Calculations on Co$_{4}$ScZn in F-43m (+3% uniaxial strain along [111]) with PET-OMat-S (machine-learned potential) (remark: without LO-TO splitting) yield a top zone-centre optical mode of 338 cm-1.
Calculations on PtAg in Pm-3m with r2SCAN (remark: without LO-TO splitting) yield a top zone-centre optical mode of 172 cm-1.
With SevenNet-0 (machine-learned potential), we obtain for MoN in P6$_{3}$/mmc (+1.2% biaxial strain in the (11-20) plane) (remark: without LO-TO splitting) a top zone-centre optical mode of 497 cm-1.
Calculations on CaRh$_{3}$Sc$_{2}$ in P4/mmm (on the lattice of CaSc2Pt3) with r2SCAN (remark: without LO-TO splitting) yield a top zone-centre optical mode of 274 cm-1.
Experiment gives Cu3S4Sb (I-42m) a highest zone-centre phonon of 340 cm⁻¹ (nanostructure, micro-Raman). With r2SCAN, we obtain for famatinite Cu$_{3}$S$_{4}$Sb in I-42m (remark: without LO-TO splitting) a top zone-centre optical mode of 317 cm-1.
Experiment gives unstrained AgC2Rb (P4/mmm) a highest zone-centre phonon of 1961 cm⁻¹ (powder, Raman). With PBEsol, we obtain for AgC$_{2}$Rb in P4/mmm (on the lattice of KAgC2) (remark: without LO-TO splitting) a top zone-centre optical mode of 1982 cm-1.
When unstrained AgAlO2 (3-layer polytype, R-3m) is measured, the highest zone-centre phonon is 711 cm⁻¹ (powder, Raman). Calculations on delafossite AgAlO$_{2}$ in R-3m (+1.6% biaxial strain in the (10-10) plane) with PBEsol (remark: without LO-TO splitting) yield a top zone-centre optical mode of 662 cm-1.
Calculations on ordered Al$_{3}$Mo$_{0.5}$W$_{0.5}$Co$_{2}$ in I4/mmm with BEEF-vdW (remark: doubtful; without LO-TO splitting) yield a top zone-centre optical mode of 383 cm-1.
Calculations on Sr2NH in P-3m1 with r2SCAN (remark: without LO-TO splitting) yield a top zone-centre optical mode of 731 cm-1.
Calculations on Rb2AuH5 in I4mm (+2.4% biaxial strain in the (001) plane) with HSE06 (remark: without LO-TO splitting) yield a top zone-centre optical mode of 2087 cm-1.
With PBEsol, we obtain for SrZrSb in I4/mmm (remark: without LO-TO splitting) a top zone-centre optical mode of 197 cm-1.
Calculations on AgI$_{4}$Rb$_{2}$Tl in P2/m (on the lattice of Rb2KTlI4) with HSE06 (remark: without LO-TO splitting) yield a top zone-centre optical mode of 126 cm-1.
Calculations on RbZnLuBr6 in P312 with PET-OMAD-S (machine-learned potential) (remark: without LO-TO splitting) yield a top zone-centre optical mode of 171 cm-1.
Calculations on LaIrAl3 in I4mm (on the lattice of LaIrGa3) with HSE06 (remark: without LO-TO splitting) yield a top zone-centre optical mode of 347 cm-1.
With PET-OMAD-S (machine-learned potential), we obtain for Br$_{2}$Cl$_{2}$Cs$_{2}$Pt in Pmm2 (-1% biaxial strain in the (001) plane) (remark: without LO-TO splitting) a top zone-centre optical mode of 314 cm-1.
With GFN1-xTB (tight binding), we obtain for ordered PbS$_{0.25}$Se$_{0.5}$Te$_{0.25}$ in P2/m (+1.6% biaxial strain in the (001) plane, other dimensions held) (remark: without LO-TO splitting) a top zone-centre optical mode of 213 cm-1.
With r2SCAN, we obtain for ordered In$_{0.2}$Ga$_{0.8}$P$_{0.6}$Sb$_{0.4}$ in R3m (-1.5% biaxial strain in the (0001) plane) (remark: without LO-TO splitting) a top zone-centre optical mode of 365 cm-1.
Calculations on CaLi$_{2}$Zn$_{2}$ in I4/mmm (on the lattice of CaCu2Zn2) with HSE06 (remark: without LO-TO splitting) yield a top zone-centre optical mode of 416 cm-1.
With BLYP+D3(BJ)-ATM, we obtain for Au$_{2}$SiTe$_{4}$Zn in I-42m (remark: without LO-TO splitting) a top zone-centre optical mode of 320 cm-1.
With SevenNet-0 (machine-learned potential), we obtain for LuS$_{4}$V in C2/c (on the lattice of LuNbS4) (remark: without LO-TO splitting) a top zone-centre optical mode of 402 cm-1.
Experiment gives OZn (P63mc) a highest zone-centre phonon of 552 cm⁻¹ (the silent B1 mode, at 10 K, by inelastic neutron scattering, on a single crystal). With PBEsol, we obtain for OZn in P3m1 (+2.4% biaxial strain in the (0001) plane, other dimensions held) (remark: without LO-TO splitting) a top zone-centre optical mode of 509 cm-1.
With r2SCAN, we obtain for Zr3SiO in Cmcm (remark: without LO-TO splitting) a top zone-centre optical mode of 449 cm-1.
Calculations on Cu$_{2}$LiS$_{4}$Sb in I-4 with PBEsol (remark: without LO-TO splitting) yield a top zone-centre optical mode of 398 cm-1.
With PBEsol, we obtain for NbO$_{2}$ in C2/m (remark: without LO-TO splitting) a top zone-centre optical mode of 709 cm-1.
Calculations on Mo4InGeC2 in P-6m2 with PBEsol (remark: without LO-TO splitting) yield a top zone-centre optical mode of 619 cm-1.
Calculations on Al$_{2}$AsGa$_{2}$N$_{3}$ in P3m1 with PET-MAD-S 1.6 (machine-learned potential) (remark: without LO-TO splitting) yield a top zone-centre optical mode of 705 cm-1.
With optB86b-vdW, we obtain for B2 TiAl in Pm-3m (remark: without LO-TO splitting) a top zone-centre optical mode of 316 cm-1.
With PET-OMAD-S (machine-learned potential), we obtain for Heusler ScCu2In in Fm-3m (remark: without LO-TO splitting) a top zone-centre optical mode of 234 cm-1.
With PBEsol, we obtain for BLi$_{2}$S$_{4}$Sc in I-4 (on the lattice of Li2AlBS4) (remark: without LO-TO splitting) a top zone-centre optical mode of 643 cm-1.
With PBEsol, we obtain for Ba2SrBr6 in P-62m (remark: without LO-TO splitting) a top zone-centre optical mode of 144 cm-1.
Calculations on Mg$_{6}$NbPb$_{3}$V$_{2}$ in C2/m (on the lattice of Mg6Ti2NbPb3) with MACE-MPA-0 (machine-learned potential) (remark: without LO-TO splitting) yield a top zone-centre optical mode of 256 cm-1.
Calculations on KS$_{2}$Sc in P-3m1 with BEEF-vdW (remark: without LO-TO splitting) yield a top zone-centre optical mode of 324 cm-1.